Simulation summary

As measured, BeTe (F-43m) has a smallest direct gap of 4.2 eV. Calculations on zinc-blende BeTe (at the r2SCAN geometry) with an optimally tuned hybrid with spin-orbit coupling yield a calculated least direct gap of 4.60 eV.

In the lab, FeGdO3 (Pnma) shows a band gap of 2.18 eV (powder, UV-vis diffuse reflectance). Calculations on orthorhombic FeGdO3 (space group Pnma, #62) with PBE0 yield a calculated band gap of 4.40 eV.

Measurements on CoTiO3 (R-3) find an ordered moment of 3.08 μB (for Co, at 1.5 K, by neutron diffraction, on a powder). With optB86b-vdW, we obtain for CoTiO3 (space group R-3) a spin moment of Co of 2.41 μB.

With HSE06, we obtain for Tl2Hg3S4 (space group C2/c) a calculated least direct gap of 2.63 eV.

Calculations on Heusler GaHfPd2 with SCAN yield a lattice constant a of 6.337 Å.

In experiments on Tl2TeI6 (P21/c), a = 7.765, b = 8.174, c = 13.756 Å (X-ray powder diffraction, on the paper's own axes). Calculations on monoclinic Tl2TeI6 (space group P21/c, #14) with vdW-DF-cx yield a lattice constant a of 7.611 Å, a lattice constant b of 8.235 Å, a lattice constant c of 13.475 Å and a cell angle β of 123.60 degrees.

Calculations on delafossite PdCoO2 (space group R-3m, #166) with revTPSS yield an elastic constant C33 of 568 GPa, an elastic constant C44 of 52.2 GPa and an elastic constant C66 of 98.3 GPa.

With vdW-DF2, we obtain for triclinic YbNaP2S6 (space group P-1, #2) a calculated band gap of 0.00 eV.

With HSE06, we obtain for kyawthuite (BiSbO4) (space group C2/c) (remark: the highest of several in any direction) a LO phonon at Γ of 773 cm⁻¹.

In experiments on TiAg2Cs2S4 (P42/mcm), the volume is 27.35 Å³/atom (153 K, diffraction). Calculations on tetragonal TiAg2Cs2S4 (space group P42/mcm, #132) with PBE+D3 yield a volume of 27.1 Å³ per atom.

Measurements on CuSO4 (Pnma) find a static permittivity of 10.3 (298 K, at 60 MHz). With LDA, we obtain for chalcocyanite (CuSO4) a static dielectric constant of 15.9.

Calculations on orthorhombic W2BiEuO9 (space group Pnma, #62) with optB88-vdW yield a formation energy of -2.42 eV per atom.

With G0W0@PBE, we obtain for monoclinic SmNaP2S6 (space group P21/c, #14) (at the r2SCAN geometry) (remark: 4f levels left out) a calculated band gap of 4.25 eV.

With SCAN, we obtain for rhombohedral K2MgC2O6 (space group R-3m, #166) a volume of 11.8 Å³ per atom.

Experimentally, LaNi5 (P6/mmm) has a bulk modulus of 126.8 GPa (single crystal). With HSE06+D3, we obtain for CaCu5-type LaNi5 (space group P6/mmm) a bulk modulus of 144 GPa.

With optB88-vdW, we obtain for L21 VRu2Ge a formation energy of -0.31 eV per atom.

With HSE06, we obtain for orthorhombic Pb3B3O10N (space group Pnma, #62) a formation energy of -1.63 eV per atom.

Measurements on SnSe (Pnma) find a refractive index of 3.9 (orthorhombic distorted rock salt, 300 K). With r²SCANh, we obtain for orthorhombic SnSe (space group Pnma, #62) (remark: of the electrons alone, at long wavelengths) a refractive index of 3.46 and a birefringence of 0.200.

In the lab, NiS (P63/mmc) shows an ordered moment of 1.7 μB (nickel arsenide structure, for Ni, low-temperature antiferromagnetic phase). With r²SCAN0, we obtain for hexagonal NiS a spin moment of Ni of 1.58 μB.

With PBE, we obtain for MnP-type PdGe (space group Pnma) a formation energy of -0.45 eV per atom.

Calculations on perovskite MnEuO3 with rVV10 yield a spin moment of Eu of 6.25 μB and a spin moment of Mn of 2.74 μB.

With B3LYP, we obtain for zircon-type ScPO4 (space group I41/amd, #141) (remark: the highest of several in any direction) a LO phonon at Γ of 1196 cm⁻¹.

As measured, AgY (Pm-3m) has a = 3.619 Å (diffraction). Calculations on B2 AgY with optB86b-vdW yield a lattice constant a of 3.604 Å.

With r2SCAN, we obtain for hexagonal Pd2Ge a formation energy of -0.53 eV per atom.